formula  symmetry  system  experimental value  method  remark  result
Ge3Sn2C3  P3m1, #156  uniaxial strain ∥ [0001]: +3.6%  -  DFT (PBE)  -  N(E) within ~0.2 eV of E_F 0.320 states/eV per atom
ZnSnO2  P4mm, #99  -  -  HSE06@PBE  -  calculated energy band gap 2.3 eV
Ta3Nb3As2P4  Cm  -2% biaxial strain in the (001) plane  -  PET-OMAD-S (machine-learned potential)  -  elastic strain energy 10.86 meV/atom; average in-plane normal stress (+ tensile, − compressive) -5.615 GPa
PdTeSe  P3m1, #156  -  -  PBE+D2  doubtful  ⟨v_F⟩ 5.885 10⁵ m/s
MnFeCo3Pd3  P4mm, #99  -0.8% (001) biaxial strain  -  MACE-MPA-0 (machine-learned potential)  -  elastic strain energy 0.790 meV/atom; average in-plane normal stress (+ tensile, − compressive) -1.217 GPa
Li2FeNi3O8  R-3m, #166  -  -  PET-OMat-S (machine-learned potential)  -  cell volume per atom 10 Å³ per atom
MgPbAs2  P3m1, #156  -  -  PBEsol+D3  -  E_form -0.1 eV per atom
TaCo3  R-3m, #166  +2.4% (0001) biaxial strain  -  EAM (force field)  -  elastic strain energy 15.59 meV/atom; average in-plane normal stress (+ tensile, − compressive) 8.004 GPa
MnFePtNi  Pmmm  -  -  DFT (PBEsol)  -  N(E) within ~0.2 eV of E_F 1.092 states/eV per atom; ⟨v_F⟩ 2.909 10⁵ m/s; spin polarization near E_F -42.68 %; largest atomic spin magnetic moment 3.315 Bohr magnetons
Hg  P6/mmm, #191  uniaxial strain ∥ [0001]: -0.8%  -  DFT (PBE)  doubtful  N(E) within ~0.2 eV of E_F 0.146 states/eV per atom
cubic double perovskite Ba2BiTaO6  -  -  Ba2BiTaO6 (R-3): band gap 3.2 eV (film, 40 nm, optical absorption)  HSE06@PBE  -  calculated minimum direct band gap 3.890 eV
AlGaS2Te  Imm2, #44  -  -  DFT (r2SCAN)  -  average electron effective mass 0.40 mₑ
NbW6  Fmmm, #69  -  -  PET-OMat-S (machine-learned potential)  without LO-TO splitting  highest phonon wavenumber at q = 0 (without LO–TO splitting) 224 cm^-1
CoNi3Al4  Im-3m, #229  (001)-plane biaxial strain: +1%, cell clamped out of plane  -  SevenNet-0 (machine-learned potential)  -  elastic strain energy 2.553 meV/atom; average in-plane normal stress (+ tensile, − compressive) 3.288 GPa
CuFeSe2  P3m1  +0.75% biaxial strain in the (0001) plane  -  DFT (PBE)  -  ε_zz (z normal to the (0001) plane) -0.585 %
rutile-type SiO2  -  under an applied pressure of 9 GPa  -  CHGNet 0.3.0 (machine-learned potential)  -  enthalpy difference with respect to the P3121 structure -38.12 meV/atom
Y2Sc2InN5  C2/m  -  -  DFT (r2SCAN)  -  average electron effective mass 0.37 mₑ
MgZnNBr  R3m, #160  under an applied pressure of 1.5 GPa  -  LDA (VWN)  -  calculated energy band gap 1.3 eV
ordered Zn0.5Hg0.5Te  R3m, #160  +2% (0001) biaxial strain  -  Stillinger-Weber (force field)  -  cell volume per atom 32 Å³ per atom
In2AlN2As  Pm  -  -  DFT (r2SCAN)  -  N(E) within ~0.4 eV of E_F 0.092 states/eV per atom
In3Al2N5  R3m  -  -  DFT (PBE)  -  cell volume per atom 14 Å³ per atom
RuPdGe  P4/nmm, #129  -  -  MACE-MPA-0 (machine-learned potential)  -  E_form -0.2 eV per atom
Na2MnCl4  Pbam  -  -  hybrid DFT (HSE06)  -  calculated energy band gap 5.1 eV
simple cubic Sb  -  under an applied pressure of 0.5 GPa  -  DFT (PBEsol)  -  N(E) within ~0.2 eV of E_F 0.465 states/eV per atom; ⟨v_F⟩ 16.29 10⁵ m/s
WZrSe4  P3m1, #156  -  -  rSCAN  -  N(E) within ~0.2 eV of E_F 0.315 states/eV per atom
beta-GaAlO3  -  -  GaAlO3 (alloy, R-3c): band gap 6.45 eV (film, XPS energy-loss onset)  DFT (r2SCAN)  -  calculated minimum direct band gap 4.197 eV
HgSiO3  C2/m, #12  -  -  PBE+D3(BJ)  -  average electron effective mass 0.30 mₑ
HgGa2S4  Ama2  -1.2% biaxial strain in the (001) plane  unstrained HgGa2S4 (I-4): volume 22.21 Å³/atom (diffraction)  DFT (PBEsol)  -  cell volume per atom 22 Å³ per atom
zinc-blende ZnS  F-43m  -  highest zone-centre phonon 277 cm⁻¹ (Raman scattering at room temperature)  DFT (PBE)  without LO-TO splitting  highest phonon wavenumber at q = 0 (without LO–TO splitting) 263 cm^-1
HfZrTi2Se8  Pm, #6  -  -  SCAN  doubtful: it includes the strain energy of another functional's geometry  E_form -1.2 eV per atom
ErYZnCd  F-43m, #216  -  -  PET-OMat-S (machine-learned potential)  -  G_VRH 27.57 GPa; Young's modulus (Voigt–Reuss–Hill average) 71.02 GPa; elastic tensor component C11 80.05 GPa; elastic tensor component C12 43.67 GPa; elastic tensor component C44 36.44 GPa; Poisson's ratio ν_H in the Hill approximation 0.288
MgSnN2  R3m, #160  uniaxial strain ∥ [0001]: +2%  -  SevenNet-0+D3(BJ) (machine-learned potential)  without LO-TO splitting  highest phonon wavenumber at q = 0 (without LO–TO splitting) 633 cm^-1